{"compound": "tetragonal Ga2MgSr2", "space_group": "P4/mbm", "method": "DFT-r2SCAN", "V/N [A^3/atom]": 29.4}
{"compound": "trigonal MgY6Si2Se14", "space_group": "P3", "method": "DFT-r2SCAN", "V/N [A^3/atom]": 24.0}
{"compound": "tetragonal Zr2Nd2O5S2", "space_group": "I4/mmm", "method": "DFT-r2SCAN", "V/N [A^3/atom]": 17.5}
{"compound": "LaMg2Ni3", "space_group": "P6/mmm", "method": "DFT-r2SCAN", "V/N [A^3/atom]": 17.9}
{"compound": "C17H20O3", "space_group": "P-1", "method": "r²SCAN+rVV10", "V/N [A^3/atom]": 8.4}
{"compound": "triclinic C2H4Cl2Pt", "space_group": "P-1", "method": "r²SCAN+rVV10", "V/N [A^3/atom]": 13.3, "expt.": "volume = 14.11 Å³/atom (293 K, diffraction)"}
{"compound": "monoclinic Au3SrBa7", "space_group": "Cm", "method": "r²SCAN+rVV10", "V/N [A^3/atom]": 50.9}
{"compound": "CaLa14Y", "space_group": "P4/mmm", "method": "DFT-r2SCAN", "V/N [A^3/atom]": 37.7}
{"compound": "rhombohedral In4AgPt2", "space_group": "R-3m", "method": "DFT-r2SCAN", "V/N [A^3/atom]": 22.1}
{"compound": "triclinic C22H20CuN4O6", "space_group": "P-1", "method": "r²SCAN+rVV10", "V/N [A^3/atom]": 9.3}
{"compound": "hexagonal AlPdHf", "space_group": "P-62m", "method": "DFT-r2SCAN", "V/N [A^3/atom]": 17.3}
{"compound": "monoclinic NpNi2K2Se4", "space_group": "C2/m", "method": "DFT-r2SCAN", "V/N [A^3/atom]": 25.0}
{"compound": "rhombohedral CaNi2As2O8", "space_group": "R-3", "method": "r²SCAN+U", "V/N [A^3/atom]": 11.5}
{"compound": "monoclinic MnCuNa2S4", "space_group": "C2", "method": "DFT-r2SCAN", "V/N [A^3/atom]": 21.1}
{"compound": "cubic PuMgK2O6", "space_group": "Fm-3m", "method": "DFT-r2SCAN", "V/N [A^3/atom]": 13.6}
{"compound": "hexagonal LuRbO2", "space_group": "P6_3/mmc", "method": "DFT-r2SCAN", "V/N [A^3/atom]": 16.2, "expt.": "LuRbO2 (R-3m): volume = 15.98 Å³/atom (diffraction)"}
{"compound": "Cr2Pt9Au", "space_group": "P4/mmm", "method": "DFT-r2SCAN", "V/N [A^3/atom]": 15.2}
{"compound": "tetragonal Zn4Ni5W", "space_group": "P4/mmm", "method": "DFT-r2SCAN", "V/N [A^3/atom]": 11.9}
{"compound": "InHfSe2", "space_group": "R3m", "method": "r²SCAN+rVV10", "V/N [A^3/atom]": 25.3}
{"compound": "orthorhombic PtSbSe", "space_group": "Pmn2_1", "method": "DFT-r2SCAN", "V/N [A^3/atom]": 22.6}
{"compound": "Rb2PuS3", "space_group": "C2/m", "method": "r²SCAN+rVV10", "V/N [A^3/atom]": 29.4}
{"compound": "monoclinic Sc2MnRb2Te6", "space_group": "C2/m", "method": "r²SCAN+rVV10", "V/N [A^3/atom]": 34.5}
{"compound": "Tl2SmErSe4", "space_group": "P2/m", "method": "r²SCAN+rVV10", "V/N [A^3/atom]": 28.7}
{"compound": "orthorhombic IrNbSi", "space_group": "Pnma", "method": "DFT-r2SCAN", "V/N [A^3/atom]": 14.8, "expt.": "volume = 14.76 Å³/atom (diffraction)"}